PBE run on HfTiB2 (P21/m) finished: volume = 12 Å³ per atom
r²SCAN run on HfWNbC3 (P3m1) finished: volume = 11 Å³ per atom
PBE run on CoNiGeSi (No. 99) finished: volume = 12 Å³ per atom
PBEsol run on Ag2HgGeS4 (No. 82) finished: volume = 23 Å³ per atom
r²SCAN run on Sc5Al2P7 (No. 12), -1% biaxial strain in the (010) plane finished: volume = 18 Å³ per atom
rev-vdW-DF2 run on TaMoSe2Te2 (No. 187), +3.6% biaxial strain in the (0001) plane finished: volume = 25 Å³ per atom
r²SCAN run on rutile tin dioxide finished: volume = 12 Å³ per atom [measured: volume 11.92 Å³/atom (diffraction)]
PBE+D3(BJ) run on W3TiS6Se2 (No. 156) finished: volume = 18 Å³ per atom
rev-vdW-DF2 run on W2SeTe3 (P-6m2), P3m1 order with 0% unlike pairs finished: volume = 24 Å³ per atom
PET-MAD-S 1.6 (machine-learned potential) run on ordered ZnS0.75Se0.25 (No. 156), +2% uniaxial strain along [0001] finished: volume = 21 Å³ per atom
MACE-MPA-0 (machine-learned potential) run on Zr3SiO8 (No. 10) finished: volume = 12 Å³ per atom
MACE-MPA-0 (machine-learned potential) run on Ba3HfSn2O9 (Cmmm) finished: volume = 15 Å³ per atom
LDA run on ordered Hf0.25Zr0.75O2 (No. 111), -1% biaxial strain in the (001) plane finished: volume = 11 Å³ per atom
PET-OMat-S (machine-learned potential) run on ReW2O9 (P-3m1), -1% uniaxial strain along [11-20] finished: volume = 14 Å³ per atom
CHGNet 0.3.0 (machine-learned potential) run on ZrTaNbN3 (C2/c) finished: volume = 11 Å³ per atom
SevenNet-l3i5 (machine-learned potential) run on Ni3Cu (No. 139), +1.5% uniaxial strain along [110] finished: volume = 11 Å³ per atom
optB88-vdW run on ordered Sn0.3Ge0.7 (No. 8) finished: volume = 28 Å³ per atom
PBE run on Mg2Ag3In3 (No. 187), +2.4% biaxial strain in the (0001) plane finished: volume = 21 Å³ per atom
GFN1-xTB (tight binding) run on Si5Ge7 (No. 8), at 2 GPa finished: volume = 23 Å³ per atom
MACE-MPA-0 (machine-learned potential) run on Mn3Co3Sn2 (P-4m2), -0.8% biaxial strain in the (001) plane finished: volume = 14 Å³ per atom
PBE run on HfTiNb2N4 (No. 10) finished: volume = 11 Å³ per atom
PBEsol run on TiVSi (R3m), at 3 GPa finished: volume = 15 Å³ per atom
PET-OMAD-S (machine-learned potential) run on V2SiGe (Pmmm) finished: volume = 13 Å³ per atom
PET-OMAD-S (machine-learned potential) run on ordered Pt2Ge0.5Si0.5 (No. 187), at 6 GPa finished: volume = 14 Å³ per atom